DFT results

Compound  Space group  Case  observed  Method  Result
tetragonal LiZn2GaPb intermetallic  I-4m2, No. 119  constrained to the LiZn2GaAl lattice  -  PBEsol  density of states within about 0.2 eV of the Fermi level 0.181 states/eV per atom
Nb  Fddd  +1.5% biaxial strain in the (010) plane, other dimensions held  -  r²SCAN  density of states within about 0.2 eV of the Fermi level 1.113 states/eV per atom; mean Fermi velocity 5.488 10⁵ m/s; energy relative to the unstrained cell 9.191 meV/atom; mean in-plane stress, positive in tension 5.168 GPa
monoclinic AgCuHgSe2SnTe2  C2, No. 5  +1.6% (010) biaxial strain  -  r²SCAN  density of states within about 0.2 eV of the Fermi level 0.076 states/eV per atom; energy relative to the unstrained cell 2.015 meV/atom; mean in-plane stress, positive in tension 0.677 GPa
trigonal InSnSb (indium tin antimonide)  P3m1, No. 156  -  -  HSE06  density of states within about 0.2 eV of the Fermi level 0.336 states/eV per atom; mean Fermi velocity 9.821 10⁵ m/s; shear modulus (Hill average) 23.18 GPa; Young's modulus (Hill average) 57.40 GPa; elastic constant C11 71.19 GPa; elastic constant C12 12.01 GPa
tetragonal Hf2Pd3Ag intermetallic  P4mm, No. 99  +1% strain applied along the [001] axis  -  MS2  density of states within about 0.2 eV of the Fermi level 0.377 states/eV per atom
tetragonal CoAl4 intermetallic  I4/mmm, No. 139  -  -  HSE06  density of states within about 0.2 eV of the Fermi level 0.316 states/eV per atom
MnRu2Sb  Fm-3m  -  ordered moment = 4.4 μB (for Mn, neutron diffraction)  OFR2  density of states within about 0.2 eV of the Fermi level 0.648 states/eV per atom; mean Fermi velocity 2.866 10⁵ m/s; spin polarisation near the Fermi level 93.82 %; largest spin moment on one atom 3.547 μB
BaPtCuGe2  I-4m2  -  -  HSE06  density of states within about 0.2 eV of the Fermi level 0.468 states/eV per atom
cubic NiIn2 intermetallic  Fm-3m, No. 225  (001)-plane biaxial strain: +2%, cell clamped out of plane  -  PBEsol  density of states within about 0.2 eV of the Fermi level 0.458 states/eV per atom; mean Fermi velocity 9.423 10⁵ m/s; energy relative to the unstrained cell 9.947 meV/atom; mean in-plane stress, positive in tension 3.877 GPa
orthorhombic WMoPt2 intermetallic  Pmm2, No. 25  -  -  r²SCAN  density of states within about 0.2 eV of the Fermi level 0.632 states/eV per atom; mean Fermi velocity 4.053 10⁵ m/s; Drude plasma energy (mean over directions) 5.147 eV; resistivity times mean free path, ρλ (mean over directions) 10.33 10⁻¹⁶ Ω m²
tetragonal B2CIr2Y  I4/mmm, No. 139  -  -  LDA  density of states within about 0.2 eV of the Fermi level 0.331 states/eV per atom
tetragonal V2AgPd5 intermetallic  I4/mmm, No. 139  constrained to the V2NiPd5 lattice  -  LDA  density of states within about 0.2 eV of the Fermi level 1.113 states/eV per atom; spin polarisation near the Fermi level 94.19 %; largest spin moment on one atom 1.519 μB
hexagonal Cu3Sn intermetallic  P6_3/mmc, No. 194  +3% (11-20) biaxial strain  -  BEEF-vdW  density of states within about 0.2 eV of the Fermi level 0.288 states/eV per atom; energy relative to the unstrained cell 7.873 meV/atom; mean in-plane stress, positive in tension 3.203 GPa
tetragonal MoNi2Al intermetallic  P4/mmm, No. 123  -  -  vdW-DF-C09  density of states within about 0.2 eV of the Fermi level 0.855 states/eV per atom; mean Fermi velocity 3.460 10⁵ m/s
β-Ge2Mo  I4/mmm, No. 139  under +4.5% shear between [001] and [100]  -  r²SCAN  density of states within about 0.2 eV of the Fermi level 0.169 states/eV per atom; mean Fermi velocity 4.280 10⁵ m/s; energy relative to the unstrained cell 15.38 meV/atom; shear stress 7.200 GPa
tetragonal Ti3Zn2Sn intermetallic  P4/mmm, No. 123  constrained to the Ti3Zn2Ga lattice  -  PBEsol  density of states within about 0.2 eV of the Fermi level 0.868 states/eV per atom